Computed values

honeycomb Li₃Co₂SbO₆ by MACE-MPA-0 (machine-learned potential) -> volume 10.1 A^3/atom
hexagonal Pr₂Fe₁₂Si₇ (No. 174) by GGA-PBE -> a 9.197 Å, length of lattice vector c 3.838 Å
Zn4SnSiO8 (I-4), -1.5% biaxial strain in the (110) plane by PET-OMat-S (machine-learned potential) -> lowest optical phonon frequency at Γ (imaginary shown as negative) 82.60 1/cm
LuBi2O4Cl (P4/mmm), -1% biaxial strain in the (001) plane by PET-OMat-S+D3(BJ) (machine-learned potential) -> strain energy E_s 2.599 meV per atom, average in-plane normal stress (+ tensile, − compressive) -2.617 GPa
tetragonal ordered Sn₀.₁₂₅Ge₀.₈₇₅ (No. 121) by GGA-PBE -> E_form 0.02 eV atom⁻¹
fcc nickel by PW91 -> mean density of states in a window of roughly ±0.2 eV centred on E_F 1.727 states/eV per atom, Fermi velocity averaged over the Fermi surface 2.702 10⁵ m/s, spin polarization near the Fermi level -79.72 %, Hill shear modulus 90.12 GPa, VRH Young's modulus 234.5 GPa, elastic stiffness constant C11 271.4 GPa; vs expt.: shear modulus = 80 GPa, Young's modulus = 207 GPa, C11 = 246.5 GPa (fcc)
HfSnS₂Te₂, two-dimensional (2D) nanosheet, uniaxial strain of -3% in the sheet plane, transverse to the shortest primitive vector by RPBE (remark: doubtful) -> E_vac − E_F 5.14 eV
monoclinic LuScTa₂O₈ (No. 3) by GGA-PBE -> hole conductivity effective mass (directional harmonic mean) 2.213 m₀
low quartz (silica), -2% [0001] uniaxial strain by GGA-PBEsol -> strain energy E_s 1.737 meV per atom, stress along the uniaxial loading direction (positive for tension) -1.850 GPa
tetragonal Ag₆InSn (No. 123), +2% biaxial strain parallel to (001) by DFT-LDA -> ε_zz (z normal to the (001) plane) -3.259 %
rhombohedral Ni₃Au₃Sn₂ (No. 166) by GGA-PBEsol -> a 4.311 Å, length of lattice vector c 23.61 Å, mass density 13.16 g/cc, ⟨d_NN⟩ 2.581 Å, shortest bond length from Sn to its first coordination sphere 2.490 Å, longest Sn–neighbour distance in the first coordination sphere 2.867 Å
trigonal Ta₂AgCu₃ (No. 156) by SevenNet-0 (machine-learned potential) (remark: without LO-TO splitting) -> top zone-centre optical mode 210 1/cm
trigonal ordered ZnS₀.₅Se₀.₅ (No. 156), -3.6% biaxial strain parallel to (0001) by GLLB-SC -> calculated minimum direct band gap 2.345 eV
Ba3ZnP2S (P4/mmm) by r2SCAN meta-GGA -> average electron effective mass 0.44 m₀
tetragonal InTlSe₂ (No. 140) by PET-OMAD-S (machine-learned potential) -> E_form -0.18 eV atom⁻¹
tetragonal CsRbOs₄O₁₂ (No. 119) by GGA-PBEsol -> E_form -1.30 eV atom⁻¹
trigonal HgMg₂SeTe₂ (No. 156), +1.2% biaxial strain parallel to (0001) by HSE06@PBE -> calculated minimum direct band gap 1.164 eV
monoclinic ordered NbAs₀.₅P₀.₅ (No. 8) by GGA-PBEsol -> volume 16.3 A^3/atom
monoclinic GeSi₂ (No. 8), at 4 gigapascals by Tersoff (force field) -> volume 20.0 A^3/atom
trigonal CdPbTe₂ (No. 156) by r2SCAN meta-GGA -> mass density 5.839 g/cc, ⟨d_NN⟩ 2.911 Å, a 4.631 Å, length of lattice vector c 8.800 Å, mean distance between the lead site and the 4 closest atoms 3.171 Å
CrBr2 (P-1), -1% biaxial strain in the (001) plane by DFT-LDA -> highest spin moment of any atom 4.001 μ_B
tetragonal Ba₂PbHfO₆ (No. 123) by r2SCAN meta-GGA (remark: doubtful: it includes the strain energy of another functional's geometry) -> E_form -2.83 eV atom⁻¹
anatase HfO2 (I41/amd) by GGA-PBE -> volume 14.4 A^3/atom; vs expt.: HfO2 (P21/c): volume = 11.53 Å³/atom (diffraction)
rhombohedral CuAl₅ (No. 167) by EAM (force field) (remark: without LO-TO splitting) -> top zone-centre optical mode 304 1/cm
Ga3Al3N4Sb2 (P3m1), at 8 GPa by DFT-LDA -> mean density of states in a window of roughly ±0.4 eV centred on E_F 0.217 states/eV per atom
hexagonal TaWCo₆ (No. 187), +2.4% [11-20] uniaxial strain by r2SCAN meta-GGA -> mean density of states in a window of roughly ±0.2 eV centred on E_F 0.913 states/eV per atom
Nb2MnSi6 (C222), +3% biaxial strain in the (001) plane by GGA-PBEsol -> mean density of states in a window of roughly ±0.2 eV centred on E_F 0.239 states/eV per atom, spin polarization near the Fermi level -42.33 %, highest spin moment of any atom 1.389 μ_B, strain energy E_s 25.66 meV per atom, average in-plane normal stress (+ tensile, − compressive) 9.463 GPa
CsCl-type CdY by optB88-vdW -> mean density of states in a window of roughly ±0.2 eV centred on E_F 1.229 states/eV per atom, Fermi velocity averaged over the Fermi surface 2.887 10⁵ m/s
orthorhombic InAl₃P₂As₂ (No. 25) by GFN1-xTB (tight binding) -> volume 22.6 A^3/atom
PtNi3GeSi3 (Pm) by GGA-PBEsol -> mass density 8.475 g/cc, ⟨d_NN⟩ 2.317 Å, a 5.273 Å, b 3.419 Å, length of lattice vector c 5.739 Å, conventional unit cell angle β 90.36 deg
CuAu-ordered GaAlN2 (P-4m2), +3% uniaxial strain along [001] by GW (G0W0@PBE) -> calculated minimum direct band gap 3.945 eV
Au (Fm-3m) by GGA-PBE -> volume 17.9 A^3/atom; vs expt.: volume = 16.88 Å³/atom (293 K, diffraction)